Calculations on MgCdZn2O4 in P3m1 with DFT (PBE) yield a lattice parameter a of 3.363 Å, a unit cell dimension c of 10.96 Å, a D_calc of 5.127 g/cc and an average nearest-neighbor distance ⟨d_NN⟩ of 2.017 Å.
With DFT (PBE), we obtain for ZnFeNiO4 in Imma (-0.5% biaxial strain in the (100) plane) a lattice parameter a of 5.831 Å, a b-axis lattice constant of 5.797 Å, a unit cell dimension c of 8.321 Å, a D_calc of 5.760 g/cc, an average nearest-neighbor distance ⟨d_NN⟩ of 1.921 Å and a smallest first-neighbour distance of nickel of 1.974 Å.
With PBE+D3(BJ), we obtain for Sb2Se2Te in R3m a lattice parameter a of 4.107 Å, a unit cell dimension c of 28.61 Å, a D_calc of 6.308 g/cc, an average nearest-neighbor distance ⟨d_NN⟩ of 2.909 Å, a smallest first-neighbour distance of antimony of 2.823 Å and a longest Sb bond length in the first coordination shell of 3.007 Å. As measured, it has a = 4.112, c = 29.495 Å (diffraction).
With DFT (PBE), we obtain for Li2TaNbO6 in R3 (at 5 GPa) a lattice parameter a of 5.186 Å, a unit cell dimension c of 14.00 Å, a D_calc of 5.862 g/cc, an average nearest-neighbor distance ⟨d_NN⟩ of 1.939 Å, a smallest first-neighbour distance of niobium of 1.894 Å and a longest Nb bond length in the first coordination shell of 2.123 Å.
Calculations on Sn2SSe in Pmn21 (-1% biaxial strain in the (010) plane) with rev-vdW-DF2 yield a lattice parameter a of 4.069 Å, a b-axis lattice constant of 11.58 Å, a unit cell dimension c of 4.371 Å, a D_calc of 5.618 g/cc, an average nearest-neighbor distance ⟨d_NN⟩ of 2.716 Å and a smallest first-neighbour distance of tin of 2.641 Å.
Calculations on ordered Sn0.625Ge0.375 in Cm (+2% uniaxial strain along [010]) with DFT (r2SCAN) yield a lattice parameter a of 16.24 Å, a b-axis lattice constant of 4.491 Å, a unit cell dimension c of 7.580 Å, a D_calc of 5.484 g/cc, an average nearest-neighbor distance ⟨d_NN⟩ of 2.644 Å and a smallest first-neighbour distance of tin of 2.648 Å.
Calculations on rock-salt lithium fluoride with DFT (PBE) yield a lattice parameter a of 4.059 Å, a D_calc of 2.576 g/cc, an average nearest-neighbor distance ⟨d_NN⟩ of 2.030 Å, a smallest first-neighbour distance of lithium of 2.030 Å and a longest Li bond length in the first coordination shell of 2.030 Å. Experimentally, it has a = 4.026 Å and a density of 2.64 g/cm³ (single crystal, 295.4 K).
With DFT (PBE), we obtain for δ-molybdenum mononitride in P6_3mc (-1% biaxial strain in the (0001) plane) a lattice parameter a of 5.696 Å, a unit cell dimension c of 5.694 Å, a D_calc of 9.131 g/cc, an average nearest-neighbor distance ⟨d_NN⟩ of 2.144 Å, a smallest first-neighbour distance of molybdenum of 2.127 Å and a longest Mo bond length in the first coordination shell of 2.223 Å. In experiments on unstrained MoN (hexagonal), the density is 9.18 g/cm³ (theoretical (full) density). In experiments on unstrained MoN (hexagonal, N superlattice, P63mc), a = 5.725, c = 5.608 Å.
Calculations on Tm2Mn21B6 in Fm-3m with DFT (PBE) yield a lattice parameter a of 10.77 Å.
With PBE+D3(BJ), we obtain for ordered HfS1.5Se0.5 in P3m1 (+1.5% biaxial strain in the (0001) plane) a lattice parameter a of 3.687 Å, a unit cell dimension c of 11.59 Å, a D_calc of 6.478 g/cc, an average nearest-neighbor distance ⟨d_NN⟩ of 2.574 Å, a smallest first-neighbour distance of sulfur of 2.544 Å and a longest S bond length in the first coordination shell of 2.559 Å.
With DFT (PBEsol), we obtain for Ga2Al5As7 in C2 (+1.5% biaxial strain in the (100) plane) a lattice parameter a of 12.57 Å, a b-axis lattice constant of 5.766 Å, a unit cell dimension c of 9.129 Å, a D_calc of 4.057 g/cc, an average nearest-neighbor distance ⟨d_NN⟩ of 2.471 Å and a smallest first-neighbour distance of gallium of 2.477 Å.
With DFT (r2SCAN), we obtain for Ga5AlN6 in R3 (-0.5% uniaxial strain along [0001]) a lattice parameter a of 5.502 Å, a unit cell dimension c of 15.41 Å, a D_calc of 5.668 g/cc, an average nearest-neighbor distance ⟨d_NN⟩ of 1.921 Å, a smallest first-neighbour distance of gallium of 1.940 Å and a longest Ga bond length in the first coordination shell of 1.956 Å.
With PBE+D3(BJ), we obtain for BiNbSe4 in P-6m2 (-1.2% biaxial strain in the (0001) plane) a lattice parameter a of 3.523 Å, a unit cell dimension c of 13.23 Å, a D_calc of 7.215 g/cc, an average nearest-neighbor distance ⟨d_NN⟩ of 2.751 Å, a smallest first-neighbour distance of selenium of 2.617 Å and a longest Se bond length in the first coordination shell of 2.885 Å.
With DFT (PBE), we obtain for TaNbSe3 in P21/m (-3% uniaxial strain along [010]) a lattice parameter a of 6.679 Å, a b-axis lattice constant of 3.330 Å, a unit cell dimension c of 9.341 Å, a D_calc of 8.411 g/cc, an average nearest-neighbor distance ⟨d_NN⟩ of 2.582 Å and a smallest first-neighbour distance of tantalum of 2.535 Å.
With DFT (PBE), we obtain for Nd2Mn3FeSi4 in P-4m2 a lattice parameter a of 3.957 Å and a unit cell dimension c of 10.42 Å.
Calculations on SnZnO2 in Pm (at 8 GPa) with r²SCAN+D3(BJ) yield a lattice parameter a of 4.600 Å, a b-axis lattice constant of 3.197 Å, a unit cell dimension c of 10.81 Å, a D_calc of 6.800 g/cc, an average nearest-neighbor distance ⟨d_NN⟩ of 2.035 Å and a smallest first-neighbour distance of zinc of 1.971 Å.